KLiSe6At2 in R3 / AK13 / calculated bandgap energy: 1.29 eV
CO2 in Ibam / PBEsol / formation enthalpy: -0.82 eV per atom
AlCuO2 in I-42d / PBEsol / volume: 10.8 Å³ per atom; vs experiment: AlCuO2 (R-3m): volume 10.04 Å³/atom (diffraction)
Zr4C2TeSe in P-6m2 / PBEsol / calculated bandgap energy: 0.00 eV
Sn2S2SeTe in P3m1, -0.5% uniaxial strain along [1-100] / r2SCAN+D3(BJ) / N(E) within ~0.2 eV of E_F: 0.186 states/eV per atom / strain energy: 0.129 meV/atom / uniaxial stress (tension positive): -0.398 GPa
FeV3 in Pm-3n, -2.25% biaxial strain in the (001) plane, other dimensions held / AM05 / calculated bandgap energy: 0.00 eV
ordered Ta0.5Nb0.5Pd in P4/mmm / AM05 / formation enthalpy: -0.33 eV per atom
zinc-blende GaN in F-43m, +1.5% uniaxial strain along [111] / DD-PBE0 / calculated direct band gap: 2.873 eV; vs experiment: unstrained GaN (zincblende, F-43m): band gap 3.3 eV (low temperature)
body-centered cubic Ba / LDA / N(E) within ~0.2 eV of E_F: 1.260 states/eV per atom / average v_F: 4.024 10⁵ m/s
Na3Fr2Cl5 in C2/m / r2SCAN / volume: 31.2 Å³ per atom
SrCdOSe in P63mc / AM05 / mean clamped-ion dielectric constant: 5.519 / isotropically averaged refractive index n(λ → ∞): 2.349
PbSi4C5 in I-4m2 / PBEsol / VRH shear modulus G: 141.3 GPa / modulus of elasticity (Hill average): 340.6 GPa / second-order elastic constant C11: 426.5 GPa / second-order elastic constant C12: 32.48 GPa / second-order elastic constant C13: 124.5 GPa